Computed values

HgZnPI [Pmm2, No. 25], +2% biaxial strain in (001), no Poisson relaxation / DFT (LDA) / hole mass (harmonic mean over directions) 0.362 m_e / energy relative to the unstrained cell 8.576 meV/atom / mean in-plane stress, positive in tension 2.405 GPa
TaWMo<sub>2</sub>S<sub>8</sub> [Pmm2, No. 25], ε_[100] = +3.6%, uniaxial / DFT (LDA) / density of states within about 0.4 eV of the Fermi level 0.220 states/eV per atom
ordered Hf<sub>0.5</sub>Ti<sub>0.5</sub>N [P4/mmm, No. 123] / revPBE / density of states within about 0.2 eV of the Fermi level 0.433 states/eV per atom / mean Fermi velocity 7.022 10⁵ m/s
Nb2W2As3P5 [Cm, No. 8], ε_[010] = -1%, uniaxial / DFT-PBEsol / energy relative to the unstrained cell 1.212 meV/atom / uniaxial stress, positive in tension -2.471 GPa
Ag6TeSe5 [P3m1], -1.5% biaxial strain in the (0001) plane / DFT-PBE / lattice constant a 4.366 Å / lattice constant c 19.20 Å / density 6.128 g/cm³ / mean distance to the nearest neighbour 2.560 Å / shortest distance from Ag to its first shell of neighbours 2.558 Å / longest distance from Ag to its first shell of neighbours 2.758 Å
PtNi<sub>4</sub>Si<sub>10</sub> [R-3m, No. 166] / DFT-PBEsol / density of states within about 0.4 eV of the Fermi level 0.288 states/eV per atom
Ta<sub>2</sub>Se<sub>5</sub> [Cmmm, No. 65] / MACE-MPA-0 (machine-learned potential) / volume 28.2 Å³ per atom
AlBN<sub>2</sub> [P3m1, No. 156] / optB88-vdW (remark: doubtful: it includes the strain energy of another functional's geometry) / formation energy -0.77 eV per atom
Ti<sub>3</sub>SnSe<sub>8</sub>, two-dimensional crystal / WC / work function 5.37 eV
InGaSSe [P-6m2] / optB88-vdW / hole mass (harmonic mean over directions) 0.300 m_e
ordered Ge<sub>0.375</sub>Si<sub>0.625</sub> [Amm2, No. 38], +2% biaxial strain in (100), no Poisson relaxation / GFN1-xTB (tight binding) (remark: without LO-TO splitting) / highest zone-center phonon 403 cm⁻¹
Sn<sub>7</sub>Ge<sub>3</sub>Si<sub>2</sub> [P3m1, No. 156], ε_[1-100] = -1.6%, uniaxial / GFN1-xTB (tight binding) / volume 29.0 Å³ per atom
ordered Al<sub>2</sub>Mg<sub>0.5</sub>Zn<sub>0.5</sub>O<sub>4</sub> [F-43m, No. 216], (111) in-plane biaxial strain of -2% / rigid-ion Morse (force field) / volume 9.1 Å³ per atom
B<sub>8</sub>N<sub>7</sub>P [Fmm2, No. 42] / DFT (LDA) / volume 9.6 Å³ per atom
Na4FeO3 [Cc], spins alternating (001) planes / DFT-r2SCAN / density 2.783 g/cm³ / mean distance to the nearest neighbour 2.073 Å; vs measured: Na4FeO3 (Cc): density = 2.75 g/cm³ (single crystal)
ScGe<sub>2</sub>SbTe<sub>5</sub> [P3m1, No. 156] / DFT-PBE (remark: doubtful: it includes the strain energy of another functional's geometry) / formation energy -0.40 eV per atom
In<sub>5</sub>Sb<sub>4</sub>Bi [Cm, No. 8] / PET-OMat-S (machine-learned potential) / bulk modulus 33 GPa
MoCrS4 [P-6m2] / SevenNet-0+D3(BJ) (machine-learned potential) / elastic constant C44 17.31 GPa
Ti<sub>2</sub>ZrSi<sub>2</sub> [I4/mmm, No. 139] / DFT-PBEsol / formation energy -0.74 eV per atom
TlTi<sub>5</sub>S<sub>8</sub> [C2/m, No. 12], +2.4% biaxial strain in (001), no Poisson relaxation / PET-OMAD-S (machine-learned potential) / energy relative to the unstrained cell 9.533 meV/atom / mean in-plane stress, positive in tension 3.362 GPa
In<sub>2</sub>GaAsBi<sub>2</sub> [P3m1, No. 156], 2 GPa / DFT-PBE / density of states within about 0.2 eV of the Fermi level 0.081 states/eV per atom
rhombohedral tungsten disulfide / GFN1-xTB (tight binding) / hole mass (harmonic mean over directions) 0.600 m_e; vs measured: WS2 (single layer, P63/mmc): hole mass = 0.4 m_e (monolayer, film, 110 K, ARPES)
ordered CdS<sub>0.5</sub>Se<sub>0.25</sub>Te<sub>0.25</sub> [P4mm, No. 99] / DFT-r2SCAN / density of states within about 0.2 eV of the Fermi level 0.091 states/eV per atom
Sr<sub>3</sub>NBi [Pm-3m, No. 221] / r²SCAN+SOC / Poisson's ratio (Hill average) 0.172 / longitudinal speed of sound in a polycrystal 4.208 km/s / transverse speed of sound in a polycrystal 2.648 km/s / elastic Debye temperature 284.2 K
Pb<sub>6</sub>SiO<sub>8</sub> [P6<sub>3</sub>mc, No. 186] / DFT-r2SCAN / calculated band gap 2.74 eV
CdF2, sheet / DFT-HSE06 / ionization energy 10.33 eV
ordered Sn<sub>0.25</sub>Ge<sub>0.75</sub>Te [Pm, No. 6] / DFT-PBEsol (remark: doubtful: the gap is so narrow that the bands may be inverted) / hole mass (harmonic mean over directions) 0.085 m_e
simple cubic Bi [Pm-3m] / DFT-PBE / lattice constant a 3.274 Å / density 9.886 g/cm³ / mean distance to the nearest neighbour 3.274 Å / shortest distance from Bi to another atom 3.274 Å; vs measured: Bi (rhombohedral, R-3m): density = 9.78 g/cm³ (293 K)
ordered MgS<sub>0.625</sub>Se<sub>0.375</sub> [P3m1, No. 156] / DFT-r2SCAN / volume 24.0 Å³ per atom
YPbPS [P4/mmm, No. 123], +2.4% biaxial strain in (001), no Poisson relaxation / SevenNet-0 (machine-learned potential) / lowest optical phonon at the zone centre (negative if imaginary) 30.11 cm⁻¹
In<sub>2</sub>AlP<sub>2</sub>Sb [I4mm, No. 107] / RPBE / density of states within about 0.2 eV of the Fermi level 0.333 states/eV per atom
ordered WS<sub>1.5</sub>Se<sub>0.5</sub> [Pmn2<sub>1</sub>, No. 31] / PBE+D3(BJ) / volume 18.1 Å³ per atom